Computed values

According to r2SCAN meta-GGA, M-YTaO4 (C2/c) has a lattice constant a of 6.995 Å, a lattice constant b of 10.97 Å and a lattice constant c of 5.066 Å. When YTaO4 (C2/c) is measured, b = 10.922 Å (powder X-ray diffraction, on the paper's own axes).
According to DFT (PBEsol), AlPtNi12Cu2 (I4/mmm) has a computed band gap of 0.0 eV.